First-principles data

[r2SCAN+D3(BJ)] SnGeS2Te2 in Pm, at 3 GPa (remark: doubtful: it relaxed to a cell whose proportions differ from the given one's by over 8%): density of states within about 0.2 eV of the Fermi level = 0.428 states/eV per atom
[DFT (PBEsol)] Ga2NSb in P-4m2 (remark: doubtful): density of states within about 0.2 eV of the Fermi level = 0.342 states/eV per atom
[PBE+U] MgZnW2O8 in #3: calculated smallest direct gap = 3.178 eV
[PBE+D3] In3GaSe4 in P3m1: hole mass (harmonic mean over directions) = 0.123 m_e
[revPBE+D3(BJ)] La2CuGa in P4/mmm: density of states within about 0.2 eV of the Fermi level = 0.933 states/eV per atom, mean Fermi velocity = 3.133 10⁵ m/s
[PBE+D3(BJ)] NbMoS4 in P-6m2, +1.5% uniaxial strain along [11-20]: lattice constant a = 3.225 Å, lattice constant c = 11.94 Å, density = 4.851 g/cm³, mean distance to the nearest neighbour = 2.427 Å, shortest distance from Nb to its first shell of neighbours = 2.446 Å, longest distance from Nb to its first shell of neighbours = 2.455 Å
[DFT (LDA)] CoNi2Si6 in #139, biaxial ε_∥ = +0.5%, (110) plane: density of states within about 0.2 eV of the Fermi level = 0.174 states/eV per atom
[MACE-MPA-0 (machine-learned potential)] In4Ga3BN8 in Pm: lowest optical phonon at the zone centre (negative if imaginary) = -466.9 cm⁻¹
[DFT (PBEsol)] hafnium germanate (HfGeO4) in #115: calculated smallest direct gap = 0.977 eV
[HSEsol] SnGe5S3Se3, two-dimensional crystal (remark: doubtful: the k-points may have missed a band edge, or a crossing of bands): electron affinity = 3.2 eV
[DFT (PBE)] Ga3PSb2 in P3m1: formation energy = -0.2 eV/atom
[WC] Nb3WO8 in #10, biaxial ε_∥ = +2%, (001) plane: density of states within about 0.4 eV of the Fermi level = 0.477 states/eV per atom
[DFT (PBE)] Ti2MnFe in #123, biaxial ε_∥ = +0.75%, (001) plane: density of states within about 0.2 eV of the Fermi level = 0.623 states/eV per atom, mean Fermi velocity = 3.914 10⁵ m/s, spin polarisation near the Fermi level = -47.09 %, largest spin moment on one atom = 0.763 μB, energy relative to the unstrained cell = 1.756 meV/atom, mean in-plane stress, positive in tension = 2.843 GPa
[DFT (r2SCAN)] Ba4AlFeNb2O12 in #38, +4.5% uniaxial deformation along [010]: magnetic moment = 0.2 μB/atom
[DFT (PBEsol)] PbFeO2 in #123: calculated band gap = 0.0 eV
[PBE+D3(BJ)] VCl3 in R-3, at 2 GPa: calculated band gap = 0.0 eV [measured: VCl3 (R-3): band gap = 2.08 eV (film, 1 layer, 4.3 K, scanning tunnelling spectroscopy)]